DFT results

| Formula | Space group | Case | Theory | Remark | Result | experiment |
|---|---|---|---|---|---|---|
| FeLi₂P₂Se₆ | P312 | - | PBE | - | largest local magnetic moment (spin contribution) 3.168 μ_B | - |
| CrOCl | - | sheet | HSE06 | - | largest local magnetic moment (spin contribution) 2.460 μ_B | - |
| Pb₂FeTi₄ | I4/mcm | - | PBE | - | largest local magnetic moment (spin contribution) 0.210 μ_B | - |
| Co2ZrSnH6 | Amm2 | spins alternating (100) planes | optB86b-vdW | doubtful | largest local magnetic moment (spin contribution) 0.224 μ_B | - |
| MnLiAs | P4/nmm | biaxial ε_∥ = -0.5%, (001) plane | PBEsol | - | largest local magnetic moment (spin contribution) 3.321 μ_B; E_strain 0.377 meV/atom; half-trace of the in-plane stress tensor (compression negative) -0.536 GPa | MnLiAs (P4/nmm): ordered moment 3.72 μB (for Mn, at 1.6 K, by neutron diffraction, on a powder) |
| NiHgCsF₆ | Imma | - | PBE+U | - | largest local magnetic moment (spin contribution) 2.290 μ_B | - |
| CoMnF₄ | Cmm2 | - | PBE | - | largest local magnetic moment (spin contribution) 4.544 μ_B | - |
| GaNi₃Ta₂ | P6₃/mmc | - | PBE | - | largest local magnetic moment (spin contribution) 0.000 μ_B | - |
| VO₂ | I4/m | AFM, alternating (001) planes | PBE | - | largest local magnetic moment (spin contribution) 0.880 μ_B; relative energy vs. FM start 189.4 meV per V atom | - |
| RuMn₂Co₃O₈ | C2/m | - | PBE+U | - | largest local magnetic moment (spin contribution) 3.930 μ_B | - |
| MoCo₆Ca₄O₁₆ | Fmm2 | - | PBE+U | - | largest local magnetic moment (spin contribution) 2.950 μ_B | - |
| Na4Cu3FeF12 | Amm2 | - | PBE+U | - | largest local magnetic moment (spin contribution) 4.390 μ_B | - |
| CoVS2Br2 | - | sheet | HSEsol | - | largest local magnetic moment (spin contribution) 1.920 μ_B | - |
| Cs2RbMnF7 | P4/mbm | - | r2SCAN | - | largest local magnetic moment (spin contribution) 2.820 μ_B | - |
| AgCrO2 | C2/m | -3% biaxial strain in the (100) plane | optB88-vdW | - | largest local magnetic moment (spin contribution) 2.553 μ_B | - |
| SbVS₄ | P6̄m2 | AFM, alternating (101̄0) planes | LDA | - | largest local magnetic moment (spin contribution) 0.001 μ_B | - |
| SrCrAlO4 | C2 | - | PBE+U | - | largest local magnetic moment (spin contribution) 2.900 μ_B | - |
| Cu₄CdMnSi₂Se₈ | Pm | - | PBE | - | largest local magnetic moment (spin contribution) 4.055 μ_B; orientationally averaged effective hole mass (harmonic average) 0.275 m0 | - |
| NiAg₂Se₂O₆ | R3̄m | - | r2SCAN | - | largest local magnetic moment (spin contribution) 1.680 μ_B | - |
| MnLi₂F₄ | Cmmm | biaxial ε_∥ = +2%, (001) plane | PBE+U | - | largest local magnetic moment (spin contribution) 4.567 μ_B | - |
| HgCr₂Ca₅ | Ibam | - | PBE | - | largest local magnetic moment (spin contribution) 3.540 μ_B | - |
| GaV₂Nb₂C₃ | P6₃/mmc | - | PBE | - | largest local magnetic moment (spin contribution) 0.000 μ_B | - |
| RuAg | P4/mmm | - | r2SCAN | doubtful | largest local magnetic moment (spin contribution) 1.512 μ_B | - |
| VGaCu₄O₈ | I4̄m2 | - | HSEsol | - | largest local magnetic moment (spin contribution) 0.710 μ_B | - |